Computed values

Measurements on unstrained SiC (F-43m) find a volume of 10.35 Å³/atom (diffraction). We ran Tersoff (force field) on 3C-SiC in F-43m (+2.4% uniaxial strain along [001]) and found that its volume per atom is 9.9 Å³/atom.
When Li2TaAsO6 in R3 is calculated with MACE-MPA-0 (machine-learned potential), the bulk modulus B_0 is 147 GPa.